DFT results

Cs3NiF6 (space group C2/m)
functional: r²SCAN+U
cell volume per atom: 20.3 Å3/atom

TaRhSn (space group F-43m)
functional: HSE06
calculated VBM–CBM gap: 1.62 eV

vanadium ferrite (space group R3m, No. 160), transition: Curie
functional: PBE force theorem
Curie–Weiss temperature from the magnetic force theorem: -1045 K
width of the magnon spectrum from force-theorem calculations: 280 meV
spin-wave stiffness constant (magnetic force theorem): 1523 meV Å²
experimental value: Fe2VO4 (spinel, Fd-3m): Curie-Weiss temperature -550 K (asymptotic, from Néel hyperbola fit)

natisite-type lithium vanadyl silicate
functional: r²SCAN+U
density: 3.21 g/cm^3
energy relative to competing phases: -5 meV atom⁻¹

alpha-lanthanum disulfide (space group P2₁/c, No. 14)
functional: vdW-DF-cx
cell volume per atom: 22.4 Å3/atom
experimental value: LaS2 (Pnma): volume 22.93 Å³/atom (diffraction)

(N2S3)(AsF6)2 (space group P1)
functional: r²SCAN+D3
cell volume per atom: 14.1 Å3/atom

A7 phosphorus (space group R3̄m, No. 166)
functional: r²SCAN+rVV10
density: 3.26 g/cm^3
E_coh: 3.49 eV per atom
density of states at the Fermi level: 0.126 per eV per atom
experimental value: P (cubic P4, I-43m): density 1820 kg/m³ (298 K); P (white, I-43m): cohesive energy 315 kJ/mol, or 3.26 eV per atom (enthalpy of atomization at 298 K)

BeSiAsP (space group Cc)
functional: r²SCAN, harmonic
lowest zone-center optical phonon frequency from r2SCAN (imaginary modes shown as negative): 147 cm-1
highest Γ-point phonon frequency without LO-TO splitting (r2SCAN): 582 cm-1
r2SCAN frequency of the softest cell-doubling mode (imaginary shown as negative): 106 cm-1
r²SCAN minimum phonon frequency (negative if imaginary, otherwise set to 0): 0 cm-1
maximum phonon frequency (r2SCAN): 596 cm-1
avg. phonon freq. (DFT, r2SCAN): 342 cm-1